Calculated properties

Compound  Space group  Method  Result  experimental value
C12H16NiS8  P1  r2SCAN+rVV10  hull distance 115 meV per atom; E_coh 4.37 eV/atom; D_calc 1.84 g cm⁻³  -
Pd6Au5Ga  Immm  DFT (r2SCAN)  calculated band-gap energy 0.00 eV  -
Ca4AgAu5  P4/mmm  DFT (r2SCAN)  Ag-site Vzz 6.31 ×10²¹ V/m²; electric field gradient asymmetry η at the silver nucleus 0.00  -
Y3Mg3Au2Zn  P-62m  DFT (r2SCAN)  reflectance at a wavelength of 450 nm 58 %; reflectance at a wavelength of 550 nm 63 %; reflectance at a wavelength of 633 nm 67 %; reflectance at a wavelength of 650 nm 66 %  -
Y2Pd4AlGe3  P-4m2  DFT (r2SCAN)  resistivity–mean free path product along the worst axis 19.2 ×10⁻¹⁶ Ω m²  -
Tl2TbErSe4  P2/m  r2SCAN+rVV10  shortest Er–Se bond length 2.84 Å; shortest Tb–Se bond length 2.87 Å; shortest Tl–Se bond length 3.27 Å  -
NbFe2B4  Immm  DFT (r2SCAN)  mean Nb Bader volume 10.6 Å^3; mean Fe Bader volume 9.4 Å^3; mean B Bader volume 7.8 Å^3  -
La6Rh3Te  P21/m  DFT (r2SCAN)  plasma frequency 1.66 eV; rms band velocity at the Fermi level 2.16 ×10⁵ m/s; resistivity–mean free path product (ρλ) 42.0 ×10⁻¹⁶ Ω m²; minimum plasma frequency 1.23 eV; maximum Drude plasma frequency 2.04 eV; product of bulk resistivity and mean free path (ρ0λ) along the optimal axis 29.7 ×10⁻¹⁶ Ω m²  -
Li3Pd3Al2  R3m  DFT (r2SCAN)  real part ε1 of the complex permittivity for 633 nm light -14; imaginary relative permittivity (2nk) at 633 nm 6.9  -
Ba2CuAgN  P21/m  r2SCAN+rVV10  resistivity–mean free path product along the worst axis 292 ×10⁻¹⁶ Ω m²  -
La3Au3Sb4  I-43d  hybrid DFT (HSE06)  calculated band-gap energy 0.91 eV  band gap 0.15 eV (polycrystal, optical reflectivity)
La2Ir  Pnma  DFT (r2SCAN)  average net Bader charge per La atom 1.13 e; average net Bader charge per Ir atom -2.27 e  -
C13H9ClFNO  Cc  r2SCAN+rVV10  volume per atom 10.5 Å3/atom  -
RbK2InBr4  P2/m  r2SCAN+rVV10  average net Bader charge per Rb atom 0.83 e; average net Bader charge per K atom 0.84 e; average net Bader charge per In atom 0.72 e; average net Bader charge per Br atom -0.81 e  -
Zr4RhGe  I422  DFT (r2SCAN)  number of electrons in occupied 4p states per Ge atom 3.1; occupied Ge 4p band center relative to the Fermi level -3.13 eV  -
YAuSnTe3  P21/m  r2SCAN+rVV10  n-type DOS effective mass 1.8 m0; NC (300 K) 6e+19 cm⁻³; ΔE to next CB 0.00 eV; hole effective mass 0.40 m0; density-of-states mass md* for holes 1.3 m0; valence band effective density of states Nv at 300 K 3.9e+19 cm⁻³  -